ordered Sc0.8Al0.2N in C2/m, #12, point defect Va_Sc^× (site 1 of 2), 30-atom cell
functional: TPSS
maximum spin magnetic moment on a single atom: 0.187 μB

Cr2ICl2Br3, two-dimensional crystal
functional: RPBE+U
maximum spin magnetic moment on a single atom: 3.271 μB

rhombohedral CrCl3 in R-3, #148, two-dimensional crystal, 1 layer
functional: vdW-DF-cx
maximum spin magnetic moment on a single atom: 2.945 μB

Li2VAlO4 in Pmmn, #59
functional: r2SCAN+D3(BJ)
maximum spin magnetic moment on a single atom: 1.448 μB

Mg2Mn3O8 in C2/m, #12
functional: TPSS
maximum spin magnetic moment on a single atom: 2.760 μB

wurtzite AlN in P63mc, neutral Al vacancy, 36-atom cell
functional: DFT (PBEsol)
maximum spin magnetic moment on a single atom: 0.414 μB

CoCuRh4O8 in F-43m, #216
functional: DFT (PBE)
maximum spin magnetic moment on a single atom: 2.499 μB

O'3-NaNiO2 in C2/m, (100) surface, 7.5 Å film
functional: DFT (PBEsol)
remark: doubtful: the cells may differ in a second way, such as a distortion that only some of them made, so their differences needn't come from the stated change
maximum spin magnetic moment on a single atom: 0.639 μB

orthorhombic CoTe2 in Pnnm, #58
functional: hybrid DFT (HSE06)
maximum spin magnetic moment on a single atom: 1.372 μB

L12 VPt3, point defect H_i^×, 32-atom cell
functional: DFT (PBE)
remark: doubtful
maximum spin magnetic moment on a single atom: 1.275 μB

Pb2NiWO6 in Fm-3m, #225
functional: hybrid DFT (HSE06)
maximum spin magnetic moment on a single atom: 1.744 μB

Mg2VBr6 in P-31m, #162
functional: vdW-DF-C09
maximum spin magnetic moment on a single atom: 2.835 μB

rutile VO2 in P4_2/mnm, #136, (001) slab, 4.2 Å film
functional: DFT (r2SCAN)
maximum spin magnetic moment on a single atom: 0.881 μB

SrCaScRuO6 in R3
functional: DFT (PBE)
maximum spin magnetic moment on a single atom: 1.941 μB
enthalpy of mixing ΔH_mix from the R-3 end members Sr2ScRuO6 and Ca2ScRuO6: 7.265 meV atom⁻¹

ordered ZnSe0.25S0.75 in P-43m, #215, point defect Fe_Zn, 1 in 16
functional: DFT (PBEsol)
maximum spin magnetic moment on a single atom: 3.186 μB

AgCrS2 in R3m, #160, (11-20) slab, 3.5 Å film
functional: DFT (r2SCAN)
maximum spin magnetic moment on a single atom: 3.108 μB

ordered Ge1.5Si1.5N4 in R3, #146, point defect Sb_Ge, 1 in 6
functional: PBE+D3
maximum spin magnetic moment on a single atom: 0.482 μB

Cr3AlO4Cl4, sheet
functional: DFT (PBE)
maximum spin magnetic moment on a single atom: 3.087 μB

V2AlO4 in I4_1/amd, #141
functional: hybrid DFT (HSE06)
maximum spin magnetic moment on a single atom: 1.834 μB

CdBe3SSe3 in R3m, neutral Cd vacancy, 32-atom cell
functional: SCAN
maximum spin magnetic moment on a single atom: 0.313 μB

MgCr2O4 in Fd-3m
functional: DFT (PBE)
remark: not the ground state
maximum spin magnetic moment on a single atom: 3.088 μB
measured: ordered moment 2.63 μB (for Cr, 4.2 K)

La2FeAlO6 in R-3, #148, (11-20) slab, 8.3 Å film
functional: DFT (PBE)
remark: not the ground state
maximum spin magnetic moment on a single atom: 3.720 μB

monoclinic In2Ge2O7, point defect N_O (site 2 of 3), 4.76% N
functional: DFT (PBE)
remark: doubtful
maximum spin magnetic moment on a single atom: 0.295 μB

TiV2MoO8 in P-1, #2
functional: hybrid DFT (HSE06)
maximum spin magnetic moment on a single atom: 1.330 μB

ordered Al0.75Ga0.25P in P-43m, #215, point defect Va_P^×, 32-atom cell
functional: DFT (PBE)
maximum spin magnetic moment on a single atom: 0.168 μB

CdCl2-type NiCl2, under -4.5% of biaxial strain in the (0001) plane
functional: DFT (r2SCAN)
maximum spin magnetic moment on a single atom: 1.576 μB
measured: unstrained NiCl2 (R-3m): ordered moment 2.11 μB (for Ni)

ordered AlSe0.5S0.5 in P3m1, #156, point defect As_S (site 2 of 4), 1 in 12
functional: PBE+D3(BJ)
maximum spin magnetic moment on a single atom: 0.206 μB

HfSnS2Se2 in P3m1, #156, point defect Fe_Sn, 1 in 4
functional: DFT-LDA
maximum spin magnetic moment on a single atom: 1.784 μB

K4IrO4 in I4/m, #87, (100) slab, 15.6 Å film
functional: DFT (PBEsol)
maximum spin magnetic moment on a single atom: 1.100 μB

ordered Sn0.5Si0.5O2 in P-42_1m, #113, point defect In_Sn, 1 in 4
functional: DFT (r2SCAN)
maximum spin magnetic moment on a single atom: 0.156 μB

MgMnTe2 in P-4m2
functional: DFT (PBEsol)
maximum spin magnetic moment on a single atom: 4.327 μB

LiMnPO4 in I-4, (100) surface, 4.8 Å film
functional: DFT (PBEsol)
maximum spin magnetic moment on a single atom: 3.860 μB